r2SCAN+D4 gives HfONH (Pnma) an atomic volume of 9.3 Å³ per atom.
r2SCAN+rVV10 gives Pb$_{2}$BeO$_{3}$ (lead beryllium oxide) (R32) an atomic volume of 19.1 Å³ per atom.
HSE predicts that CaAl2ThO6 (R32) has an atomic volume of 10.4 Å³ per atom.
HSE gives K$_{2}$SiAs$_{2}$ (Ibam) an atomic volume of 29.9 Å³ per atom.
r2SCAN+rVV10 predicts that NaLu2TaO6 (P21) has an atomic volume of 12.3 Å³ per atom.
GGA-PBE predicts that MgFe$_{6}$Ge$_{6}$ (magnesium iron germanide) (P6/mmm) has an atomic volume of 13.6 Å³ per atom. Experimentally, it has a volume of 13.76 Å³/atom (diffraction).
r2SCAN+rVV10 gives open-framework elemental silicon (Si24) an atomic volume of 21.6 Å³ per atom. In experiments on Si (Fd-3m), the volume is 20.02 Å³/atom (298 K, diffraction).
r2SCAN+rVV10 predicts that AlHSe (C2/m) has an atomic volume of 16.9 Å³ per atom.
r²SCAN predicts that Li2CrMn2As3 (R-3m) has an atomic volume of 17.5 Å³ per atom.
r2SCAN+rVV10 gives vanadium(III) oxyfluoride (Pca2$_{1}$) an atomic volume of 10.6 Å³ per atom.
r2SCAN+rVV10 predicts that dicalcium lead tetraoxide (Pbam) has an atomic volume of 13.7 Å³ per atom. In experiments on Ca2PbO4 (Pbam), the volume is 13.73 Å³/atom (diffraction).
r²SCAN predicts that RbKCu2F6 (P4/mcc) has an atomic volume of 13.7 Å³ per atom.
GGA-PBE predicts that KReO$_{3}$ (potassium rhenium oxide) (Pm-3m) has an atomic volume of 12.1 Å³ per atom.
r²SCAN predicts that LaNi2As2 (I4/mmm) has an atomic volume of 17.4 Å³ per atom.
r²SCAN predicts that Li$_{3}$Bi$_{2}$O$_{2}$F$_{5}$ (Cmc2$_{1}$) has an atomic volume of 12.5 Å³ per atom.
r²SCAN predicts that MnCr$_{5}$O$_{16}$ (manganese chromium oxide) (P2$_{1}$/c) has an atomic volume of 13.6 Å³ per atom.
r²SCAN predicts that dipalladium silicide (Pnma) has an atomic volume of 14.2 Å³ per atom. Measurements on Pd2Si (P-62m) find a volume of 13.94 Å³/atom (diffraction).
r²SCAN gives BaPbFe2O5 (Imma) an atomic volume of 13.6 Å³ per atom.
r²SCAN predicts that NaLi2AgSe2 (Ibam) has an atomic volume of 21.6 Å³ per atom.
r²SCAN predicts that the Sc-Be compound ScBe$_{2}$ (Fd-3m) has an atomic volume of 12.9 Å³ per atom.
r²SCAN gives KTcO2F (P4/mmm) an atomic volume of 12.9 Å³ per atom.
r2SCAN+rVV10 predicts that Na7Sb6S13 (C2/m) has an atomic volume of 22.2 Å³ per atom.
r2SCAN+rVV10 predicts that orthorhombic calcium hafnium oxide has an atomic volume of 12.6 Å³ per atom.
r²SCAN gives CsCoF$_{4}$ (cesium cobalt fluoride) (P4/mmm) an atomic volume of 16.4 Å³ per atom. As measured, CsCoF4 (I-4c2) has a volume of 16.57 Å³/atom (diffraction).